Calculated properties

compound & symmetry & method & remark & net magnetic moment [μB per atom] & measured \\
\hline
Sc$_2$VTe$_4$ & Cm & r2SCAN+rVV10 & - & 0.00 & - \\
KInBr2 & Pnma & r2SCAN+rVV10 & - & 0.00 & - \\
KCoAsO$_4$ & R$\bar{3}$ & r2SCAN+U & - & 0.00 & saturation moment per atom = 0.3143 μB (powder, in a saturating field, 2 K, SQUID magnetisation) \\
CdIn2S4 & I-4 & r2SCAN+rVV10 & - & 0.00 & - \\
CsFeO$_2$ & I$\bar{4}$2d & PBE & - & 0.00 & - \\
LiIrBeSi & F$\bar{4}$3m & PBE & - & 0.00 & - \\
Ba$_2$AlPaO$_6$ & Fm$\bar{3}$m & r2SCAN & - & 0.00 & - \\
Co$_2$Ni$_2$Zn & I4/mmm & r2SCAN & - & 0.00 & - \\
Ba$_4$Co$_2$Sc$_2$O$_{11}$ & R$\bar{3}$m & r2SCAN+U & - & 0.00 & - \\
ScV$_6$Ge$_6$ & P6/mmm & r2SCAN & - & 0.00 & - \\
Rb$_2$NaReO$_5$ & I4mm & r2SCAN & - & 0.00 & - \\
Er$_5$Rh$_2$Zn$_2$ & I4/mmm & r2SCAN & 4f moments left out & 0.00 & - \\
Gd$_2$LuPt$_2$ & R$\bar{3}$ & r2SCAN & the magnetic order is undecided & 3.06 & - \\
1T-vanadium disulfide & P$\bar{3}$m1 & r2SCAN & the magnetic order is undecided & 0.33 & - \\
RbVWCl$_6$ & P3m1 & r2SCAN+U & - & 0.00 & - \\
iron(II) oxide & C2/m & r2SCAN+U & - & 0.05 & - \\
Na$_3$Li$_2$Mn$_6$P$_6$ & Cmm2 & PBE & - & 0.00 & - \\
Li$_3$ScTiS$_5$ & Cm & vdW-DF3-opt2 & - & 0.00 & - \\
ZrAl & P6mm & r2SCAN & the magnetic order is undecided & 0.01 & - \\
EuZrN$_2$ & R$\bar{3}$m & r2SCAN & - & 0.00 & - \\
Li$_7$MgN$_3$ & R$\bar{3}$m & r2SCAN & - & 0.00 & - \\
ThRh$_2$B$_2$ & Fddd & r2SCAN & - & 0.00 & - \\
Y$_2$H$_4$Te & P$\bar{3}$m1 & r2SCANh & - & 0.00 & - \\
HgAu$_2$S$_2$ & P2$_1$2$_1$2$_1$ & r2SCAN+rVV10 & - & 0.00 & - \\